DFT results

When a KSrBiMoO6(100) slab (Pna2_1) is calculated with r²SCAN, the surface energy is 0.3 J/m². When CaNi7O14 (P-3) is calculated with r2SCAN+U+rVV10, the bulk modulus K is 81 GPa. When an Ag37Bi2(001) slab (C2/m) is calculated with r²SCAN, the r²SCAN adsorption energy of S is -0.50 eV. We ran r2SCAN+rVV10 on GdYBi16As6Te18 (P1) and found that its E_form is -0.3 eV atom⁻¹. When ordered W0.5Mo0.5S2 (P-6m2) is calculated with HSE, the calculated min. direct gap is 1.86 eV and the calculated band gap with SOC is 1.28 eV. In experiments on W0.5Mo0.5S2 (alloy, P63/mmc), the smallest direct gap is 1.92 eV (80 K, reflectance) and the band gap is 1.4 eV (photoluminescence at ambient conditions). When NaZr3Nb6N6S6 (P-31m) is calculated with GGA-PBEsol, the bulk modulus K is 77 GPa. We ran r2SCAN+U on Ca3Ni2V(P2O7)3 (P-1) and found that its mean atomic volume is 11 A^3/atom. We ran HSE on Sr3SbAs (Pnma) and found that its calculated min. direct gap is 1.47 eV and its calculated band gap with SOC is 1.39 eV. We ran r2SCAN+rVV10 on a SrCaN(01-13) slab (P3m1) and found that its surface energy is 0.7 J/m². We ran r²SCAN on low-temperature lawsonite CaAl2Si2O7(OH)2·H2O (Pna2_1) and found that its bulk modulus K is 129 GPa. We ran HSE on BCN (Cc) and found that its calculated min. direct gap is 1.83 eV. When ThPtGe (F-43m) is calculated with r²SCAN, the modulus of rigidity is 25 GPa and the elastic modulus is 69 GPa. When Zr2Ni3Si4 (Cmce) is calculated with r²SCAN, the density ρ is 6.43 g/cm3, the energy relative to competing phases is 10 meV/atom, the cohesive energy (E_coh) is 5.69 eV atom⁻¹ and the density of states at the Fermi level is 0.35 per eV per atom. When ilmenite-type manganese metastannate is calculated with r2SCAN+U, the net magnetic moment μ is 0.0 μB/atom. We ran rev-vdW-DF2 on mercury selenide (Pnma) and found that its mean atomic volume is 27 A^3/atom. In experiments on HgSe (F-43m), the volume is 28.07 Å³/atom (diffraction). We ran r²SCAN on a CuZr4Se4S4(100) slab (F-43m) and found that its surface energy is 0.5 J/m². We ran r2SCAN+rVV10 on Th3Sc3Zr4Pt7Au3Pb7Sn3 (P3m1) and found that its E_form is -0.8 eV atom⁻¹. We ran r²SCAN on cobalt(II) oxide (R-3m) and found that its E_form is -1.0 eV atom⁻¹. Experiment gives CoO (Fm-3m) a formation enthalpy of -237.9 kJ/mol. We ran a Pourbaix diagram (r2SCAN+rVV10, with tabulated energies of ions and oxides) on tantalum disulfide (P-6c2) (pH: 7) and found that its thermodynamic driving force for aqueous decomposition at pH 7 and a potential of 1.23 V is 6.39 eV atom⁻¹, its mole fraction of constituent elements other than O and H leached or evolved as gas at 1.23 V, pH 7 is 67 % and its V(O-containing solid products)/V(parent) at pH 7, E = 1.23 V is 0.7. When V3(PO4)2 (P4332) is calculated with r²SCAN, the E_form is -2.4 eV atom⁻¹. We ran r²SCAN on a C40 tantalum disilicide(21-31) slab (P6_422) and found that its surface energy is 2.3 J/m². We ran r2SCAN+rVV10 on CoRh2S4 (C2/m) and found that its density ρ is 6.22 g/cm3, its energy relative to competing phases is 31 meV/atom, its cohesive energy (E_coh) is 4.72 eV atom⁻¹ and its density of states at the Fermi level is 0.14 per eV per atom. We ran GW (G0W0 from r2SCAN) on Ca3GeO5 (P4/ncc) (start: r²SCAN) and found that its calculated band gap is 5.8 eV. We ran r²SCAN on Zr(TeO3)2 (P2_1/c) and found that its density ρ is 5.31 g/cm3, its energy relative to competing phases is 36 meV/atom and its cohesive energy (E_coh) is 4.96 eV atom⁻¹. We ran r²SCAN on Th3Pd20Ge6 (Fm-3m) and found that its E_form is -0.7 eV atom⁻¹. When Ba6ScAl4IrO15 (Pc) is calculated with r²SCAN, the density ρ is 5.89 g/cm3, the energy relative to competing phases is 65 meV/atom and the cohesive energy (E_coh) is 5.96 eV atom⁻¹. We ran the study of adsorption in HSE06+D4 (starting from r2SCAN+rVV10's structures) on a CaCuSbS3(110) slab (Pmn2_1) (slab: large) and found that its energy of adsorption of CO from the D4-corrected HSE06 hybrid functional is -0.91 eV. When CrWO6 (P2_1/c) is calculated with HSE, the mean atomic volume is 18 A^3/atom. When a Co4Ni4PtAl(131) slab (Cmmm) is calculated with r²SCAN, the workfunction is 4.7 eV. We ran HSE on tantalum pentoxide (P6_3/mmc) and found that its calculated band gap is 4.4 eV. Experimentally, Ta2O5 (phase not stated) has a band gap of 4.0 eV (approximate). We ran r2SCAN+rVV10 on Cs7K2Ag3As2I6 (R-3m) and found that its E_form is -1.2 eV atom⁻¹. We ran r²SCAN on MnNi3Al4 (Cmmm) and found that its maximum magnetic moment on an individual atom is 3.12 μ_B, its magnetization is 0.00 T, its modulus of the electron spin polarization P(E_F) is 0.00 % and its energy change from FM to the most stable non-FM ordering is -35 meV per magnetic atom.